Calculated properties

formula, space group, system, theory, remark, result, observed
ZnCd₅SSe₅, No. 6, -, r2SCAN, -, computed widest gap near the Fermi level 0.968 eV; computed gap between filled and empty levels 0.968 eV, -
B31 nickel monosilicide, -, "(001) facet, 11.3 Å slab", LDA, -, surface energy 2.46 J/m2, -
ZnCdSe₂, No. 115, "neutral missing Cd atom, pure-element reservoirs, 32-atom supercell", PET-OMat-S (machine-learned potential), -, formation energy 3.02 eV, -
Al₂GaInN₄, No. 8, "(010) facet, 6.4 Å slab", HSE06@PBE, -, computed smallest direct gap 2.763 eV, -
ramsdellite MnO2, Pnma, "(001) surface, 4.6 Å film", PBE, not the ground state, ionization potential 6.72 eV, -
WTa, No. 67, -, PET-OMat-S (machine-learned potential), -, volume 17.1 Å³/atom, -
2H-SnS2, P-3m1, "sheet, 3 layers", HSE06@PBE, -, computed smallest direct gap 2.520 eV, bulk SnS2 (P-3m1): smallest direct gap = 2.88 eV (optical measurement)
MoFe₃, No. 225, -, PBEsol, -, formation energy 0.05 eV/atom, -